{"compound": "CsLiZnS2", "space_group": "I-4m2", "method": "G0W0 with spin-orbit coupling", "computed bandgap [eV]": 4.52}
{"compound": "ZrN", "space_group": "P4/nmm", "measured": "ZrN (Fm-3m): band gap = 0 eV (a metal, no gap)", "method": "DFT-r2SCAN", "computed bandgap [eV]": 0.00}
{"compound": "RbGeTaS5", "space_group": "P-1", "measured": "band gap = 1.92 eV (triclinic)", "method": "DFT-HSE06", "computed bandgap [eV]": 1.65}
{"compound": "PtTl2Se", "space_group": "I4/mcm", "method": "DFT-HSE06", "computed bandgap [eV]": 0.00}
{"compound": "NaHfOsH6", "space_group": "F-43m", "method": "DFT-r2SCAN", "computed bandgap [eV]": 0.00}
{"compound": "Ruddlesden–Popper Cs2SnI2Cl2", "space_group": "I4/mmm", "measured": "band gap = 2.62 eV", "method": "r²SCAN+rVV10", "computed bandgap [eV]": 1.64}
{"compound": "PbCl2", "space_group": "Fm-3m", "measured": "PbCl2 (Pnma): band gap = 4.86 eV (probably a direct gap, at an unstated temperature, from optical spectra, on microcrystals embedded in NaCl)", "method": "DD-r²SCANH with spin-orbit coupling", "computed bandgap [eV]": 4.39}
{"compound": "Hg(IO3)2", "space_group": "P2_1/c", "method": "r²SCAN+rVV10", "computed bandgap [eV]": 2.58}
{"compound": "beta-LiAsSe2", "measured": "optical gap = 1.06 eV (at an unstated temperature)", "method": "DFT-HSE06", "computed bandgap [eV]": 1.13}
{"compound": "Li3AgS2", "space_group": "Ibam", "method": "DFT-HSE06", "computed bandgap [eV]": 3.19}
{"compound": "Nb2Cu2SiP", "space_group": "P4mm", "method": "DFT-PBEsol", "computed bandgap [eV]": 0.00}
{"compound": "Cd(NH3)I", "space_group": "C2/m", "method": "HSE06+D3", "computed bandgap [eV]": 3.15}